DFT results

compound  space group  case  method  formation energy [eV/atom]  experiment
Al6Cu4La  Pbam  -  DFT (r2SCAN)  -0.26  -
SnRhS  Pbca  -  DFT (r2SCAN)  -0.59  -
Nb5ZrBa3O12  P4/nmm  -  DFT (r2SCAN)  -3.00  -
FePb31Se32  Pm-3m  -  r2SCAN+rVV10  -0.64  -
C4N4Te  P212121  -  r2SCAN+rVV10  0.52  -
ScRu2  P63/mmc  -  r2SCAN+rVV10  -0.39  -
Pd9FeTi2  P4/mmm  -  DFT (r2SCAN)  -0.50  -
SnZnNa2S4  Pc  -  DFT (r2SCAN)  -0.99  -
ZnNiSc  Cmcm  -  DFT (r2SCAN)  -0.48  -
NiWSi  Pnma  -  DFT (r2SCAN)  -0.35  -
Co5ZnSr12Si12O42  P1  -  r2SCAN+U  -3.04  -
Al16In8N23  P3m1  no spin  DFT (r2SCAN)  -0.98  -
FeCa2TeO6  P21/c  -  r2SCAN+U  -2.30  -
α-quartz BeF2  -  -  r2SCAN+rVV10  -3.52  formation enthalpy -1026.8 kJ/mol (quartz type, 298 K)
PtGeSb  P2/m  -  DFT (r2SCAN)  -0.37  -
IrNi2  Cmcm  -  r2SCAN+rVV10  0.04  -
Ta4MoC4  I4/m  -  DFT-PBEsol  -0.63  -
GeSeS  P21/c  -  DFT (r2SCAN)  -0.35  -
Al3VSc2  R-3m  -  DFT-PBEsol  -0.37  -
In31PdSb32  P-43m  -  r2SCAN+rVV10  -0.18  -
In31TaS32  Cm  -  DFT (r2SCAN)  -0.67  -
GaLa6Si2  Immm  -  r2SCAN+rVV10  -0.55  -
Mn15Ca8NaSb16  Cm  -  r2SCAN+rVV10  -0.62  -
Co13Fe2  P-1  -  r2SCAN+rVV10  -0.01  -
Mn2O4B  P21/c  -  r2SCAN+U  -2.31  -
Ca3WO6  R3  -  r2SCAN+rVV10  -3.08  Ca3WO6 (P21/c): formation enthalpy -2930 kJ/mol, or -3.04 eV/atom (298 K, thermochemical tables)
Ni7Pt  Fm-3m  -  DFT (r2SCAN)  -0.04  -
Ni6Co6Nd2Ge8H  P3m1  no spin  DFT (r2SCAN)  -0.29  -
Al8SiO14  Pmc21  -  DFT (r2SCAN)  -3.17  -
NbTa2Se2S4  Cm  -  vdW-DF3-opt2  -1.04  -
In15VSb8P8  C2  -  r2SCAN+rVV10  -0.23  -
Al31Si16SbTe16  P2  -  HSEsol  -0.17  -